Simulation summary

Ga₂InP₃ in P3m1 by r2SCAN meta-GGA → volume 22.0 Å³ per atom
zinc-blende AlSb, ε_biax = +0.75% in the (110) plane by PET-OMAD-S (machine-learned potential) → volume 29.5 Å³ per atom; vs measured: unstrained AlSb (F-43m): volume 28.86 Å³/atom (diffraction)
Heusler MnIr2Al in Fm-3m by PET-OMat-S (machine-learned potential) → volume 13.9 Å³ per atom
SnSi3 in P2/m by r2SCAN50+SOC → volume 22.8 Å³ per atom
L12 Co₃Ti by rSCAN (remark: doubtful) → volume 11.5 Å³ per atom; vs measured: volume 11.80 Å³/atom (diffraction)
Hg₂CdTe₂Se in Cmc2₁ by Stillinger-Weber (force field) → volume 31.7 Å³ per atom
B₃PN₂ in Cmcm by r2SCAN+rVV10 → volume 11.2 Å³ per atom
W₂VN₃ in Cm by r2SCAN+D3(BJ) → volume 9.6 Å³ per atom